First-principles data

formula, space group, system, measured, functional, remark, result
manganese phosphorus trisulfide, C2/m, -, -, PBE+U, -, cell volume per atom 25 A^3/atom
rutile osmium dioxide, -, -, "a = 4.51, c = 3.19 Å (tetragonal)", SCAN, -, unit-cell parameter a 4.468 Å; c 3.186 Å
thallium arsenic selenide, R3m, lattice parameters and atomic positions from r2SCAN+rVV10, band gap 1.3 eV, mTASK, -, calculated bandgap 1.7 eV
Sm4GaSbS9, Aea2, -, "a = 13.64, b = 13.983, c = 14.166 Å (293 K, diffraction, on the paper's own axes)", PBE+D3, -, unit-cell parameter a 13.597 Å; length of lattice vector b 13.907 Å; c 14.115 Å
columbite cobalt niobate, -, -, -, r²SCANh, -, magnetization M 0.3 μ_B/atom
B1 gadolinium mononitride, -, -, a = 4.98 Å, r2SCAN meta-GGA, -, unit-cell parameter a 4.998 Å
Rb2Zn3(SeO3)4, P2_1/c, geometry optimized with r2SCAN, -, HSE06 hybrid DFT, -, calculated direct band gap 5.67 eV
yttrium gold germanide (YAuGe), P6_3mc, -, "Debye temperature 289 K (calorimetric, T^3 term of the low-temperature specific heat)", optB86b-vdW, -, "sound velocity, longitudinal 4.07 km s⁻¹; S-wave velocity VS 2.16 km s⁻¹; Debye characteristic temperature 261 K"
Li3N, P6/mmm, -, band gap 2.2 eV (300 K), r2SCAN meta-GGA, -, calculated bandgap 1.5 eV
gamma-silicon nitride, Fd-3m, -, "longitudinal speed of sound 12.55 km/s (cubic spinel (gamma), ceramic, Brillouin scattering), transverse speed of sound 7.84 km/s (cubic spinel (gamma), ceramic, Brillouin scattering); Si3N4 (phase not stated): Debye temperature 1150 K", rev-vdW-DF2, -, "sound velocity, longitudinal 12.6 km s⁻¹; S-wave velocity VS 7.98 km s⁻¹; Debye characteristic temperature 1273 K"
paraelectric CDP, -, -, -, r2SCAN meta-GGA, -, shear modulus of a randomly oriented polycrystal 11.0 GPa; isotropic modulus of elasticity E 28.8 GPa; isotropic transverse contraction ratio 0.305; elastic modulus C11 85.0 GPa; elastic modulus C12 12.6 GPa; elastic modulus C13 10.5 GPa
PbAlO(BO3), Pnma, -, -, vdW-DF2, -, enthalpy of formation -2.6 eV per atom
L12 YPd3, -, -, a = 4.068 Å (diffraction), optB86b-vdW, -, unit-cell parameter a 4.089 Å
β-RuP4, P-1, -, -, rVV10, -, enthalpy of formation -0.4 eV per atom
zirconium orthosilicate, I4_1/amd, -, volume 10.94 Å³/atom (diffraction), r²SCAN0, -, cell volume per atom 11 A^3/atom
olivine-type Mg2GeSe4, -, -, -, OFR2, -, unit-cell parameter a 13.368 Å; length of lattice vector b 7.774 Å; c 6.289 Å
B1 lead(II) telluride, -, -, "Debye temperature 125 K (cubic, single crystal)", PBE0, -, Debye characteristic temperature 185 K
Cs2W3O9(TeO3), P63, -, -, r²SCAN0, -, high-frequency relative permittivity 3.68
eulytine (bismuth orthosilicate), -, -, refractive index 2.05 (at 589 nm), r²SCAN+D3, "of the electrons alone, at long wavelengths", refractive index n 1.99; birefringence magnitude 0.000
barium magnesium tantalate, P-3m1, -, volume 13.65 Å³/atom (diffraction), SCAN, -, cell volume per atom 14 A^3/atom
Ba5In4Te4S7, Imm2, -, "a = 4.376, b = 39.11, c = 7.345 Å (293 K, diffraction, on the paper's own axes)", DFT (PBEsol), -, unit-cell parameter a 4.357 Å; length of lattice vector b 38.720 Å; c 7.298 Å
vanadium, Im-3m, -, "longitudinal speed of sound 6025 m/s (polycrystal), transverse speed of sound 2.78 km/s (polycrystal, 293 K), Debye temperature 380 K (bcc, calorimetric)", OFR2, -, "sound velocity, longitudinal 6.09 km s⁻¹; S-wave velocity VS 2.21 km s⁻¹; Debye characteristic temperature 309 K"
Cr3Si-type trimolybdenum silicide, -, -, -, BEEF-vdW, -, bulk elastic modulus 247 GPa
cadmium telluride, -, -, "formation enthalpy -101 kJ/mol (at 298 K, by metal solution calorimetry)", AM05, -, enthalpy of formation -0.4 eV per atom